[DFT-PBE] TiVO4 (P21/m): energy of formation = -2.71 eV/atom
[DFT (LDA)] Ti2NbN3 (I4/mmm): volume = 9.6 Å³/atom
[MACE-MPA-0 (machine-learned potential)] ScInO2Se (P2/m): bulk modulus = 75 GPa
[DFT (LDA)] WMo5 (P4/mmm), -0.8% uniaxial strain along [001]: density of states within about 0.2 eV of the Fermi level = 0.564 states/eV per atom, energy relative to the unstrained cell = 1.302 meV/atom, uniaxial stress, positive in tension = -3.458 GPa
[DFT-PBEsol] TiTaO4 (Cmmm): net moment = 0.10 μB/atom
[PBEsol+D3(BJ)] 3C-AlN: volume = 10.3 Å³/atom; vs expt.: AlN (P63mc): volume = 10.43 Å³/atom (diffraction)
[WC] SrZn2Ga2 (P4/nmm): density of states within about 0.2 eV of the Fermi level = 0.357 states/eV per atom
[DFT (r2SCAN)] Bi2Te3, two-dimensional structure: theoretical smallest direct gap = 1.480 eV
[hybrid DFT (HSE06)] AsSbSeTe2, sheet: theoretical smallest direct gap = 1.187 eV
[SevenNet-0 (machine-learned potential)] LiSbZr2O6 (P4/mmm) (remark: without LO-TO splitting): top optical phonon = 763 cm-1
[PET-OMat-S (machine-learned potential)] ordered LiTa0.5Nb0.5O3 (R3), (11-20) plane strained biaxially by -2.25%: energy relative to the unstrained cell = 9.247 meV/atom, mean in-plane stress, positive in tension = -6.211 GPa
[rev-vdW-DF2] CuInSi (I4mm): density = 6.574 g/cm³, mean distance to the nearest neighbour = 2.664 Å, lattice constant a = 2.983 Å, lattice constant c = 11.72 Å, mean distance from the Si site to its 13 nearest neighbours = 2.945 Å
[WC] CdSeMoO6, two-dimensional structure, biaxial in-plane strain ε = +1.5%: ionization energy = 8.28 eV
[DFT-PBE] ordered Sc0.75In0.25N (C2/m), (001) plane strained biaxially by -0.5%: hole mass (harmonic mean over directions) = 0.597 m_e, energy relative to the unstrained cell = 0.790 meV/atom, mean in-plane stress, positive in tension = -1.950 GPa
[HSE06@PBE] BaSrHf2O6 (P4/mmm), +1% biaxial strain in the (001) plane: theoretical band gap = 5.32 eV
[DFT-PBE] beta-Si3N4, +4.5% [11-20] uniaxial strain, lateral dimensions fixed: mean distance to the nearest neighbour = 1.764 Å, shortest distance from Si to its first shell of neighbours = 1.756 Å, longest distance from Si to its first shell of neighbours = 1.788 Å